Sc3MoO6 [Ia-3, No. 206] by r2SCAN+U -> volume per atom 12.0 A^3/atom
TbSnO3Cl [C2/m] by HSE -> heat of formation -2.45 eV atom⁻¹
SrLaInO4 [Pmc2_1, No. 26] by r²SCAN -> shear modulus μ 51 GPa, elastic modulus 134 GPa
YGaGe (11-20) [P6_3/mmc, No. 194] by r²SCAN -> surface energy per unit area 0.67 J/m^2
Cs2AgVS4 [Fddd, No. 70] by r²SCAN -> volume per atom 31.6 A^3/atom [experimental value: volume = 30.87 Å³/atom (diffraction)]
pyrite-type PtBi2 by r²SCAN -> shear modulus μ 33 GPa, elastic modulus 90 GPa
tetragonal beta-Bi2O3 by HSEsol -> calculated band gap 2.64 eV [experimental value: band gap = 2.58 eV (β, tetragonal)]
La5Ni2Al3 (110) [Cmcm, No. 63] by the study of adsorption in HSE06+D4 (starting from r2SCAN's structures) -> HSE06+D4 adsorption energy of hydrogen -1.00 eV, E_ads of CO (HSE06+D4) -3.23 eV, HSE06+D4 adsorption energy difference ΔE_H* − ΔE_CO* 2.23 eV
Al4C2SeS [I-4, No. 82], Cr atom occupying an Al lattice site by r2SCAN, against HSE06's band edges -> depth of the donor charge transition level from the CBM 0.82 eV, defect acceptor level above the valence band edge 2.26 eV, ionization energy of the deepest defect level, measured from the nearer band edge 0.82 eV, defect emission peak energy 1.06 eV, classical energy barrier to non-radiative capture at the defect 0.71 eV
Zr5Sb3S [P63/mcm] by r2SCAN+rVV10 -> bulk elastic modulus 126 GPa
KTaWO6 [R3m, No. 160] by r²SCAN -> calculated band gap 2.29 eV
ZnB2C8N8 [P-3m1], (0001) surface by r2SCAN+rVV10 -> E_vac − E_VBM 10.08 eV
HfTi2N4 (011) [Cmcm, No. 63] by r²SCAN -> work function 5.66 eV
AgIn3Sb2Te2 [P-4m2, No. 115], neutral vacancy on the Te sublattice by r2SCAN+rVV10 -> ΔM_tot per vacancy 0.00 Bohr magnetons
ErAuAl4Si2 [R-3m, No. 166] by r2SCAN, from the Fermi surface -> ⟨ħω_p⟩ 4.33 eV
YTa3N6 [P2_1/m, No. 11], Hf atom occupying an Y lattice site by a hydrogen-like model (on r2SCAN's band mass) (remark: a hydrogen-like estimate) -> HSE06 donor ionization energy 0.00 eV, deepest defect energy level above the VBM or below the CBM, whichever is closer (DFT-HSE06) 0.00 eV